Computed values

The (100) surface of Pd4Au2Cu5 (space group C2/m) (12.8 Å film) was studied in HSE03 (remark: doubtful: it includes the strain energy of another functional's geometry), where its E_surf equals 1.5 J/m^2.
Within DD-PBE0, a neutral Ag interstitial (Ag_i) in AgLiCl2 (space group P-4m2, no. 115) (32-site supercell) is found to have a calculated widest gap in the density of states around EF of 2.802 eV, a calculated gap between the highest occupied and lowest unoccupied levels of 1.975 eV, a M_tot per cell of 1 Bohr magnetons and a maximum spin magnetic moment on a single atom of 0.136 Bohr magnetons.
Within rev-vdW-DF2, N substituting for C (site 5 of 7) in V2Nb3Ta2C7 (space group R3m) (4.76% N) is found to have a near-Fermi-level density of states (DOS, window half-width ≈ 0.4 eV) of 0.436 states/eV per atom.
Within LDA+SOC, FeB (space group Cmcm) is found to have a total magnetic moment per atom of 0.5 Bohr magnetons per atom. In experiments on FeB (Pnma), the saturation moment per atom is 0.549 μB (powder, magnetometry).
Sn3Ge3S2Te4 (space group Cm, no. 8) was studied in SevenNet-0 (machine-learned potential), where its isotropic shear modulus μ (Hill approximation) equals 10.83 GPa, its isotropic Young's modulus in the Voigt–Reuss–Hill (VRH) scheme equals 27.97 GPa and its ν (Hill average) equals 0.291.
ZnRu6V5 (space group Cmmm, no. 65) was studied in PBEsol, where its incompressibility equals 270 GPa.
Within r2SCAN, VZnLa2O6(11-20) (space group R-3, no. 148) (d_slab = 5.6 Å) is found to have an E_surf of 0.9 J/m^2.
An ultrathin sheet of PdN2O6 (space group P21/c, no. 14) (2-layer) was studied in r2SCAN+rVV10 (remark: doubtful), where its geometric thickness (center to center of the outermost atoms) equals 8.808 Å and its mean interlayer distance equals 4.499 Å.
AuMoZr2 (space group P4/mmm, no. 123) was studied in PET-OMAD-S (machine-learned potential), where its ΔEf equals -0.4 eV atom⁻¹.
Li incorporated on the Au sublattice (Li_Au) in Ga2CuAuLa (space group Cmme, no. 67) (site fraction 1/6) was studied in AM05 (remark: doubtful: it includes the strain energy of another functional's geometry), where its substitutional energy equals 0.5 eV.
Within MACE-MPA-0 (machine-learned potential), Pb incorporated on the Ag sublattice (Pb_Ag) (6-fold site) in Bi2Ag2Ba (space group P-1, no. 2) (site fraction 1/12) is found to have a substitutional energy of 0.5 eV.
Within r2SCAN, a neutral Te antisite on the In site (Te_In) in a sheet of InAuTe2 (32-site supercell) is found to have an electron affinity χ of 4.4 eV.
Within AM05, Si incorporated on the Al sublattice (Si_Al) in Al6ZnPdSr2 (space group R-3, no. 148) (site fraction 1/24) (remark: doubtful: it includes the strain energy of another functional's geometry) is found to have a substitutional energy of 0.2 eV.
Within GAM, a neutral missing S atom (v_S) (site 1 of 3) in CrLa3BeS7 (space group P63, no. 173) (24-site supercell) (remark: not the ground state) is found to have a M_tot per cell of 8 Bohr magnetons and a maximum spin magnetic moment on a single atom of 3.660 Bohr magnetons.
A neutral Rh vacancy (14-fold site) in MgMn2Rh3 (space group P4/mmm) (24-atom cell) was studied in optB88-vdW, where its near-Fermi-level density of states (DOS, window half-width ≈ 0.4 eV) equals 0.942 states/eV per atom, its spin polarization P close to the Fermi level equals 45.95 %, its M_tot per cell equals 31.75 Bohr magnetons and its maximum spin magnetic moment on a single atom equals 3.456 Bohr magnetons.
K incorporated on the Ag sublattice (K_Ag) (8-fold site) in CuAg2AsO4 (space group P1, no. 1) (site fraction 1/10) was studied in MACE-MPA-0 (machine-learned potential), where its substitutional energy equals -2.7 eV.